First-principles data

* h-BN (P63/mmc), -3% uniaxial strain along [1-100]: revPBE computed direct band gap 3.664 eV; vs experiment: BN (hexagonal (layered), P63/mmc): smallest direct gap 6.42 eV (film, 300 K, photocurrent excitation spectroscopy)
* SrCaNCl (R3m, no. 160): HSE06@PBE computed direct band gap 3.412 eV
* lead zirconate (P4mm, no. 99): PBE0 computed direct band gap 4.400 eV
* Ga2AlB3N6 (R3, no. 146), pressure: 6 GPa: HSE06@PBE computed direct band gap 2.581 eV
* Al4As3Sb (Cm): r2SCAN+rVV10 computed direct band gap 1.417 eV
* LiHgPO4 (Pnma, no. 62): HSEsol computed direct band gap 3.175 eV
* GaB3N2As2 (Pmm2, no. 25), pressure: 4 GPa: PBE0@PBE computed direct band gap 2.450 eV
* InGaS2, sheet: HSEsol computed direct band gap 3.121 eV
* 2H-tin disulfide (P-3m1, no. 164): GW (G0W0 from LDA) computed direct band gap 2.537 eV; vs experiment: smallest direct gap 2.88 eV (CdI2 type (C6), direct transition, optical absorption)
* cesium lead iodide (Pm-3m, no. 221), constrained to the RbPbI3 lattice: GW (G0W0 from PBE) computed direct band gap 1.878 eV
* Ba3PbNb2O9 (P63/mmc, no. 194): GGA-PBEsol computed direct band gap 2.820 eV
* cubic perovskite lead titanate, starting from the Pm-3m structure: GW (G0W0 from PBE) computed direct band gap 2.837 eV
* LaLuAl2O6 (R32, no. 155), under biaxial strain of +2.4% in the (0001) plane: GGA-PBEsol computed direct band gap 4.678 eV
* willemite-II Si3N4 (I-43d), at 8 GPa: PBE0@PBE computed direct band gap 6.534 eV; vs experiment: Si3N4 (cubic spinel, Fd-3m) at ambient pressure: band gap 4.8 eV (powder, soft X-ray absorption and emission spectroscopy)
* tin dioxide (Pbca, no. 61): HSE computed direct band gap 2.948 eV; vs experiment: SnO2 (P42/mnm): band gap 3.6 eV (n-type)
* silica (P42/mnm, no. 136), constrained to the GeO2 lattice: GW (G0W0 from PBE) computed direct band gap 4.292 eV